Simulation summary

When a Fe interstitial in bixbyite Sc₂O₃ is calculated with HSE06 hybrid DFT (remark: further charges may be stable), the ZPL position for hole capture by a center of charge +1 is 3.01 eV, the lattice relaxation energy for hole capture by the +1 charge state is 0.93 eV, the mean energy of the phonons coupled to hole capture by a centre of charge +1 is 70 meV, the lower-bound Huang-Rhys factor for capture of a hole by the defect with charge +1 is 13.2, the classical NMP hole-capture barrier (initial charge state +1) is 1.17 eV and the emission peak energy for radiative hole capture in charge state +1 is 2.09 eV.

When Nb on Zr's site in Pb3ZrTi2O9 in Pmm2 (in the growth that favours it most) is calculated with r²SCAN with HSE06 band edges (remark: further charges may be stable), the formation energy at the VBM for charge state +1 is -2.28 eV.

We ran r²SCAN+U on LaCoIrO6 in P312 and found that its magnitude of m_s(Ir) with SOC is 0.99 μ_B and its magnitude of m_s(O) with SOC is 0.17 μ_B.

In the lab, Ti2Ga (P63/mmc) shows a formation enthalpy of -117 kJ/mol, or -0.4042 eV/atom (powder, 298 K, direct synthesis calorimetry). We ran r²SCAN0 on Ti2Ga in P63/mmc and found that its enthalpy of formation is -0.53 eV per atom.

We ran r2SCAN meta-GGA on La3Au2N in C2/c and found that its principal EFG component V_zz at the Au site is 29.5 ×10²¹ V/m², its quadrupole asymmetry parameter for gold is 0.14, its modulus of the gold nuclear quadrupole coupling e²Qq/h is 391 MHz and its position of the highest-frequency peak in the gold NQR spectrum is 196 MHz.

We ran r2SCAN meta-GGA on Y₂IrAuAl₄ in Amm2, orthorhombic and found that its principal EFG component V_zz at the Ir site is 9.98 ×10²¹ V/m², its quadrupole asymmetry parameter for iridium is 0.02, its modulus of the iridium nuclear quadrupole coupling e²Qq/h is 197 MHz, its position of the highest-frequency peak in the iridium NQR spectrum is 98.4 MHz, its principal EFG component V_zz at the Au site is 16.6 ×10²¹ V/m² and its quadrupole asymmetry parameter for gold is 0.25.

We ran r²SCAN with spin–orbit coupling on L12 MnZn3 in Pm-3m and found that its m_orb(Mn) for M ∥ a is 0.011 μ_B and its Mn orbital magnetic moment (spin quantization axis along b) is 0.008 μ_B.

When the Mössbauer signal from 197Au nuclei in Ca₅AuSn₄ in P4/mmm, tetragonal is calculated with r2SCAN meta-GGA, the Au Mössbauer ΔE_Q is 1.51 mm/s, the principal EFG component V_zz at the Au site is 14.2 ×10²¹ V/m² and the quadrupole asymmetry parameter for gold is 0.00.

We ran r²SCAN with spin–orbit coupling on ZrFeAs in I4/mmm, tetragonal and found that its m_orb(Zr) for M ∥ a is -0.013 μ_B and its m_orb(Fe) for M ∥ a is 0.066 μ_B.

We ran GW (G₀W₀@r²SCAN) on CaCuScSe3 in P21/m and found that its computed E_g^dir is 1.61 eV, its computed electronic band gap E_g with SOC included is 1.58 eV and its computed smallest same-k valence-to-conduction gap with SOC is 1.59 eV.

When FeAu₅ in C2/m, monoclinic is calculated with r²SCAN with spin–orbit coupling, the magnetocrystalline anisotropy constant is 0.53 MJ/m³ and the E_MCA is 0.34 meV per magnetic atom.

When Y₂CoAgC in P4/mmm, tetragonal is calculated with r²SCAN with spin–orbit coupling, the m_orb(Co) for M ∥ a is 0.045 μ_B.

We ran r²SCAN with spin–orbit coupling on TiFeGe in Pnma, orthorhombic and found that its Ti orbital magnetic moment (spin quantization axis along b) is -0.025 μ_B, its Fe orbital magnetic moment (spin quantization axis along b) is 0.064 μ_B, its m_orb(Ti) for M ∥ a is -0.021 μ_B and its m_orb(Fe) for M ∥ a is 0.062 μ_B.

Measurements on OsS2 (Pa-3) find an optical gap of 2.0 eV (pyrite, polycrystal). When pyrite-type OsS₂ in Pa-3, cubic (using the r²SCAN-relaxed structure) is calculated with G₀W₀@r²SCAN, plus r²SCAN's shift by spin-orbit coupling, the computed bandgap is 0.41 eV.

We ran r²SCAN with spin–orbit coupling on NiPt in I41/amd and found that its magnetocrystalline anisotropy constant is -6.41 MJ/m³ and its E_MCA is -1.1 meV per magnetic atom.

We ran r²SCAN with HSE06's shift on indium-tellurium-selenium glass (10 at.% In, 57 at.% Te and 33 at.% Se) and found that its computed Tauc gap is 0.865 eV and its RI at 1550 nm is 3.727.

We ran r²SCAN with HSE06 band edges on a substitutional Ta impurity at the Po site in PoO₂ in Fm-3m, cubic (defect formation energy minimized over growth conditions) (remark: further charges may be stable) and found that its formation energy at the VBM for charge state +1 is -2.04 eV and its formation energy at the VBM for charge state 0 is 0.55 eV.

When Sc₁₂Co₆Ge in Im-3, cubic is calculated with r2SCAN meta-GGA, the mean spins by Hirshfeld partitioning (Co) is 0.62 μB.

When Ce₂HfGeN₅ in Cmc2₁, orthorhombic is calculated with r2SCAN meta-GGA, the DOS at E_F is 0.46 per eV per atom and the γ_band is 9.63 mJ/(mol K²).

We ran r2SCAN meta-GGA on Ir₄InSb₁₂ in Im-3, cubic and found that its principal EFG component V_zz at the Ir site is -2.08 ×10²¹ V/m², its quadrupole asymmetry parameter for iridium is 0.00, its modulus of the iridium nuclear quadrupole coupling e²Qq/h is 41.0 MHz and its position of the highest-frequency peak in the iridium NQR spectrum is 20.5 MHz.

We ran r²SCAN+rVV10 shifted to the HSE06 gap on C₁₅H₁₄N₂ in Fdd2, orthorhombic and found that its Abbe number V_d is 5.6.

We ran r2SCAN meta-GGA on a neutral Nb vacancy in CuNbO₃ in C2/m, monoclinic (4h position, fractional coordinates 0, 0.2, 0.5, under niobium-rich conditions) and found that its formation energy before geometry optimization is 16.27 eV.

When ZnGeN2 in P21/c is calculated with r2SCAN meta-GGA, the hole polaron effective mass is 2.6 m_e.

When PtCu₃ in I4/mmm, tetragonal is calculated with r2SCAN meta-GGA, the principal EFG component V_zz at the Pt site is 2.28 ×10²¹ V/m² and the quadrupole asymmetry parameter for platinum is 0.00.

When Ag(111)/K-terminated KMgF₃(001) is calculated with r²SCAN+rVV10, the separation between the metal and substrate slabs is 3.08 Å.

When zirconium-silicon glass (64 at.% Zr and 36 at.% Si) is calculated with r2SCAN meta-GGA (remark: a learned potential made the glass), the Young's modulus is 116.255 GPa.

When MgIrSi in Pnma is calculated with r2SCAN meta-GGA, the modulus of the iridium nuclear quadrupole coupling e²Qq/h is 168 MHz and the position of the highest-frequency peak in the iridium NQR spectrum is 85.7 MHz.

When SrTaO₂N in Cc, monoclinic is calculated with r2SCAN meta-GGA, the Sr RMS displacement per axis at 0 K is 0.041 Å, the Ta RMS displacement per axis at 0 K is 0.026 Å, the O RMS displacement per axis at 0 K is 0.059 Å and the N RMS displacement per axis at 0 K is 0.057 Å.

When Ti3MoSn2 in Cmmm is calculated with r2SCAN meta-GGA, the Néel transition temperature is 75 K and the Weiss temperature θ_W is 61 K.

We ran r²SCAN with spin–orbit coupling on Cr8Co in I4/mmm and found that its orbital contribution to the Co magnetic moment with spins oriented along the c axis is 0.024 μ_B and its m_orb(Co) for M ∥ a is 0.022 μ_B.

When Sr₂GaNbO₆ in I4/m, tetragonal (evaluated at temperature T = 300 K) is calculated with r2SCAN meta-GGA, the percentage contribution of four-phonon processes to the scattering of heat-carrying phonons is 14 and the off-diagonal contribution to lattice thermal conductivity in percent is 20.

When tetragonal Sr₂ZnN₂(001) deposited on cubic PbSe(100) is calculated with r²SCAN+rVV10 with HSE06 band edges (remark: this method missed its lab check), the VBM of Sr₂ZnN₂ relative to PbSe is 0.13 eV and the CBM of Sr₂ZnN₂ relative to PbSe is 1.60 eV.